Calculated properties

r2SCAN meta-GGA gives Sn4Rh6B [P63/mmc, #194] a unit-cell edge length a of 5.614 angstrom and a lattice parameter c of 13.755 angstrom. In experiments on it, a = 5.6, c = 13.675 Å (diffraction).
DFT-LDA predicts that the perovskite phase of SrZrO3 (orthorhombic Pnma, fully relaxed, pseudocubic setting with a ≤ b ≤ c) (remark: this method missed its lab check) has a lattice parameter along the a axis of 4.047 angstrom, a b-axis lattice constant of 4.059 angstrom, a lattice parameter c of 4.059 angstrom and a V/f.u. of 66.68 Å³.
r²SCAN+rVV10 gives yttrium-doped wurtzite Al0.75Sc0.25N (8.33% of cation sites) (fully relaxed, single Al32Sc12Y4N48 SQS) (remark: not checked against measurements) a cell parameter a of 3.284 angstrom and a lattice constant c of 5.031 angstrom.
r2SCAN meta-GGA predicts that polar orthorhombic (Pca21) Hf0.5Zr0.5O2 with Be on 3.12% of the cation sites and compensating vacancies on 1.56% of the O sites (film orientation (111), +2% biaxial strain, Zr16Hf15BeO63 simulation cell, one quasi-random structure) (remark: not checked against measurements) has a cell parameter a of 5.301 angstrom, a b lattice parameter of 5.098 angstrom and a lattice constant c of 5.121 angstrom.
r2SCAN meta-GGA gives wurtzite AlN with Ca on 16.7% of the cation sites and Sn on 16.7% of the cation sites (stress-free, one quasi-random Al32Ca8Sn8N48 cell) (remark: not checked against measurements) a cell parameter a of 3.280 angstrom and a lattice constant c of 5.233 angstrom.
DFT-LDA predicts that polar orthorhombic (Pca21) HfO2 with Sr on 3.12% of the cation sites and compensating vacancies on 1.56% of the O sites (film orientation (001), -3% biaxial strain, Hf31SrO63 simulation cell, one quasi-random structure) (remark: not checked against measurements) has a cell parameter a of 5.037 angstrom, a b lattice parameter of 4.833 angstrom and a lattice constant c of 5.131 angstrom.
GGA-PBEsol predicts that rock-salt ZnO doped with 25 at.% Mg (cation basis) (fully relaxed, single Zn36Mg12O48 SQS) (remark: not checked against measurements) has a cell parameter a of 4.252 angstrom.
DFT-LDA gives AlN:Zn,Ti (8.33 and 8.33 cat%, respectively), layered hexagonal structure with the layers fixed flat (fully relaxed, single Al40Zn4Ti4N48 SQS) (remark: not checked against measurements) a cell parameter a of 3.296 angstrom and a lattice constant c of 4.164 angstrom.